compound & symmetry & system & functional & remark & net magnetic moment [μB per atom] & lab value \\
\hline
B2CaIr2 & - & thin film exposing the (010) face, approx. thickness 9 Å, Gd instead of the outermost Ca & PBEsol & - & 0.70 & - \\
tetragonal Co2GeMn4Si & P-4m2, no. 115 & - & vdW-DF2 & - & 0.75 & - \\
tetragonal Al2Au2Dy & P4/nmm, no. 129 & - & MS0 & - & 0.92 & - \\
WV2O6 & P42/mnm & (001) surface, 17.2 Å film & LDA+U & doubtful: the cells may differ in a second way, such as a distortion that only some of them made, so their differences needn't come from the stated change & 0.33 & - \\
orthorhombic O4SnV & Cmmm, no. 65 & - & r2SCAN & - & 0.17 & - \\
rhombohedral Cl6HgMnRb2 & R-3, no. 148 & (11-20) surface plane, thickness t = 10.9 Å & r2SCAN+rVV10 & not the ground state & 0.50 & - \\
tetragonal SbTeU & P4/nmm, no. 129 & - & HSE03 & - & 0.90 & saturation moment per atom = 0.64 μB (5 K, spontaneous moment from easy-axis magnetisation) \\
hexagonal CMn2Zn & P63/mmc, no. 194 & - & PBEsol & - & 0.93 & - \\
AgFe2Pd8 & - & thin film exposing the (100) face, ≈13-Å-thick layer, indices in the ordered crystal's lattice basis & HSE06 & - & 0.86 & - \\
Li-aegirine (FeLiO6Si2) & C2/c, no. 15 & - & r2SCAN & not the ground state & 0.50 & - \\
hexagonal Al3CrGe2La3 & P-62m, no. 189 & - & r2SCAN+rVV10 & - & 0.32 & - \\
tetragonal CrHf2Rh & P4/mmm, no. 123 & - & r2SCAN & - & 0.25 & - \\
CoAg3Cu2 & C2/m & (100) surface, 12.3 Å film & r2SCAN+rVV10 & - & 0.30 & - \\
TiHf2NbO8 & Cmmm & (100) surface, 10.1 Å film & r2SCAN & - & 0.08 & - \\
Ce2Ni2Sn & Immm & (010) surface, 8.6 Å film & r2SCAN & - & 0.41 & - \\
tetragonal Mo2PdV3 & P4/mmm, no. 123 & (101) surface plane, thickness t = 8.7 Å & r2SCAN & - & 0.29 & - \\
Fe4CoAl & P4/mmm & (110) surface, 7.9 Å film & HSE06 & - & 2.25 & - \\
orthorhombic Al5Co2Ni2Ru & Amm2, no. 38 & - & HSE06 & - & 0.19 & - \\
monoclinic Pt2S3Se3V & Cm, no. 8 & isolated sheet, 1-layer & r2SCAN+D3(BJ) & - & 0.11 & - \\
tetragonal HoMn2Si2 & I4/mmm, no. 139 & (100) surface plane, thickness t = 3.8 Å & PBEsol & - & 1.86 & - \\
tetragonal FeZn & P4/mmm, no. 123 & (110) surface plane, thickness t = 8.9 Å & PBEsol & - & 1.12 & - \\
CoSnF6 & R-3 & (10-10) surface, 6.0 Å film & PBEsol & - & 0.38 & - \\
SnTiZr & - & thin film exposing the (001) face, ≈8-Å-thick layer, indices in the ordered crystal's lattice basis & r2SCAN & - & 0.45 & - \\
TiVO3 & P21/m & (100) surface, 9.1 Å film & HSE06 & - & 0.54 & - \\